Calculated properties

MnBr2 (C2/m), at 3 GPa | WC | net moment: 0.00 μB/atom
Ba2NiOsO6 (P-3m1) | PBE+U | net moment: 0.40 μB/atom; vs measured: saturation moment per atom 0.071 μB (powder, 5 K, SQUID isothermal magnetization)
KMnGeO4 (P2_1) | r2SCAN | net moment: 0.00 μB/atom
Eu2Pt5Pd2In16 (Cmmm) | PBE+U | net moment: 0.58 μB/atom
Rb3Fe2O4 (Fdd2) | PBE+U | net moment: 1.00 μB/atom
CoPt3Ni2Cu6 (Pmm2) | PBEsol | net moment: 0.15 μB/atom
α-Co2Si | LDA | net moment: 0.00 μB/atom
VSSe, sheet, on the lattice of MoSSe | PBEsol | net moment: 0.29 μB/atom
Pb2TiVS6 (Pmm2), under biaxial strain of +1.6% in the (001) plane, other dimensions fixed | LDA | net moment: 0.09 μB/atom
Nd2NiO4 (Fmmm) | HSE06 | net moment: 0.00 μB/atom
PtFe3 (P2/m) | PBEsol | net moment: 2.15 μB/atom; vs measured: PtFe3 (Cu3Au (L1_2) type, ordered, Pm-3m): saturation moment per atom 2.2 μB (extrapolated to 0 K, magnetization)
MgCuO2 (R-3m) | PBE | net moment: 0.25 μB/atom
MgCr4S8 (R3m), +3% uniaxial strain along [11-20] | PBE | net moment: 0.77 μB/atom
Eu2PtAu (Fm-3m) | PBE | net moment: 3.47 μB/atom
Fe5Ni3 (Cmmm), +1.2% biaxial strain in the (100) plane | LDA (remark: doubtful) | net moment: 1.06 μB/atom; vs measured: unstrained Fe0.625Ni0.375 (alloy): saturation moment per atom 1.914 μB (2 K, mean moment, mainly fcc)
WVO4 (P2_1/c), (010) biaxial strain, ε = -1.6% | PBE | net moment: 0.33 μB/atom